Simulation summary

[CAM-B3LYP] Cu4SnSiS6 (space group Cm): calculated band gap = 3.4 eV; vs measured: Cu2Sn0.5Si0.5S3 (alloy, Cc): band gap = 1.4 eV
[PET-MAD-S 1.6 (machine-learned potential)] tetragonal Se4Zr5 (space group I4/m, No. 87), +2% strain along [110], no Poisson relaxation: E_strained − E_unstrained = 3.609 meV/atom, uniaxial tensile stress (negative in compression) = 2.530 GPa
[HSE06] trigonal O8S2ScTl (space group P-3m1, No. 164): calculated lowest direct bandgap = 6.253 eV
[PBEsol] orthorhombic strontium pyrotantalate (Sr2Ta2O7) (space group Cmc21, No. 36): me* = 0.68 m0
[PBEsol] tetragonal Ni3Rh5 (space group I-4m2, No. 119), lattice parameters set to Co5Ni3 values: mean nearest-neighbor separation = 2.428 Å, Rh-site bond length averaged over the 12 nearest neighbours = 2.453 Å
[LAK] tetragonal Cd4PbS3Se2 (space group I4mm, No. 107): mean density of states in a window of roughly ±0.2 eV centred on EF = 0.056 states/eV per atom
[r2SCAN] rhombohedral F6MgMn (space group R-3, No. 148), at 10 GPa: net magnetization = 0.4 μB per atom
[PBEsol] monoclinic Co6IrRh3Ru4 (space group Pm, No. 6): mean density of states in a window of roughly ±0.4 eV centred on EF = 1.232 states/eV per atom, spin polarisation of the electronic states near the Fermi level = -22.48 %, maximum local spin moment = 1.807 μB
[HSE06] tetragonal Al2InMgZn (space group I4mm, No. 107): mean density of states in a window of roughly ±0.2 eV centred on EF = 0.223 states/eV per atom
[rSCAN] tetragonal SbVZr (space group I4/mmm, No. 139): formation energy from the elements = -0.5 eV atom⁻¹
[r2SCAN] orthorhombic PbSSe3Zn3 (space group Pmm2, No. 25), +1.5% [010] uniaxial strain: E_strained − E_unstrained = 0.411 meV/atom, uniaxial tensile stress (negative in compression) = 0.327 GPa
[PET-MAD-S 1.6 (machine-learned potential)] cubic AsCu3S4 (space group P-43m, No. 215), (111)-plane biaxial strain: +2%: volume = 19 Å^3/atom; vs measured: unstrained AsCu3S4 (Pmn21): volume = 18.37 Å³/atom (diffraction)
[HSE06] orthorhombic Cs3NbO4 (space group Imm2, No. 44), (001)-plane biaxial strain: +0.75% (remark: doubtful): hole conductivity effective mass (directional harmonic mean) = 5.543 m0
[PBEsol+D3(BJ)] S2Sb2Se, two-dimensional structure, both in-plane lattice constants changed by -1.5%: ionization potential (IP) = 5.2 eV
[PET-OMAD-S (machine-learned potential)] Sr2Ca2Sb2S (space group I4/mmm): G_Hill = 25.62 GPa, Young's modulus (Voigt–Reuss–Hill average) = 63.22 GPa, C11 = 95.03 GPa, C12 = 11.00 GPa, C13 = 13.91 GPa, C33 = 88.39 GPa
[PET-MAD-S 1.6 (machine-learned potential)] tetragonal Al3As4BiIn2 (space group I-4m2, No. 119): K0 = 58 GPa